When the Si<sub>Bi</sub> defect (site 3 of 3) in Bi<sub>3</sub>InS<sub>6</sub> (Cm) (1 out of 9) is calculated with r2SCAN+rVV10, the unit cell dimension a is 6.821 Å, the b is 3.922 Å, the lattice parameter c is 18.99 Å, the average of the 6 shortest interatomic distances from the doping site is 2.962 Å and the lattice volume change on a per-atom basis is 0.234 %.

When TiNiSnS<sub>3</sub> (P2<sub>1</sub>/m) is calculated with rVV10, the cell volume per atom is 19.3 Å³/atom.

We ran HSE on BaMgAsF (P4/nmm) and found that its unit cell dimension a is 4.393 Å, its lattice parameter c is 9.645 Å, its crystal density is 4.559 g/cm3, its average nearest-neighbor distance is 2.669 Å and its smallest interatomic separation is 2.653 Å. Experimentally, it has a = 4.386, c = 9.592 Å (LaOAgS-type (1111) tetragonal, 293 K, powder XRD).

When CaCu3PdZn2 (Fmm2) is calculated with PET-OMAD-S (machine-learned potential), the B<sub>0</sub> is 101 GPa.

When the V<sub>4</sub>SiSb<sub>2</sub>(1 0 1) surface (I4/mcm) (8.4 Å slab) is calculated with WC, the work function Φ is 4.32 eV.

When Hf substituting for Sc in CaScZn4 (F-43m) (1 in 4) is calculated with r²SCAN, the DOS near E<sub>F</sub> (about ±0.4 eV) is 0.501 states/eV per atom.

When the Ag<sub>2</sub>GeSSe<sub>2</sub>(1 0 0) surface (Cmc2<sub>1</sub>) (18.2 Å slab) is calculated with GGA-PBEsol, the surface energy σ is 0.13 J/m2.

When Ta4Ir4Al7Pb (I4/mmm) (middle pair) is calculated with HSEsol (remark: doubtful: it includes the strain energy of another functional's geometry), the E<sub>int</sub> of the pair (< 0 for attraction) is -0.113 eV.

When the Mg<sub>2</sub>MnNi<sub>3</sub>(10-10) surface (P6<sub>3</sub>/mmc) (12.7 Å slab) is calculated with HSE (remark: doubtful: it includes the strain energy of another functional's geometry), the surface energy σ is 1.33 J/m2.

We ran GGA-PBEsol on the Pb<sub>4</sub>SnS<sub>3</sub>Se<sub>2</sub>(0 1 0) surface (Cm) (4.2 Å slab) and found that its valence band maximum below the vacuum level is 4.77 eV.

We ran BEEF-vdW on Al substituting for Sn (site 3 of 3) in SrSn5Te6 (C2/m) (1 in 15) (remark: doubtful: it includes the strain energy of another functional's geometry) and found that its substitution energy E<sub>sub</sub> is 0.69 eV.

We ran GGA-PBEsol on the Sb<sub>Ge</sub> defect (next to 2 Ge and 2 Si) in ordered Si<sub>0.5</sub>Ge<sub>0.5</sub> (R3) (1 out of 16) and found that its DOS near E<sub>F</sub> (about ±0.4 eV) is 0.244 states/eV per atom.

We ran r²SCAN on the (100) surface of InGa3Al2N6 (C2) (4.8 Å film) and found that its electron affinity is 4.15 eV.

We ran GW (G₀W₀@r2SCAN) on the neutral V<sub>Ga</sub> defect in Ga<sub>2</sub>SSe<sub>2</sub> (Imm2) (45 atoms per supercell) and found that its calculated largest E<sub>g</sub> near the Fermi energy is 1.256 eV.

We ran HSE on the Y<sub>4</sub>ZnGa<sub>3</sub>(0 1 0) surface (Imm2) (6.4 Å slab) and found that its work function Φ is 3.34 eV.

We ran r²SCAN on the Pb<sub>Al</sub> defect in ordered Ga<sub>0.8</sub>Al<sub>0.2</sub>As<sub>0.2</sub>Sb<sub>0.8</sub> (R3m) (1 out of 4) and found that its substitution energy E<sub>sub</sub> is 1.42 eV.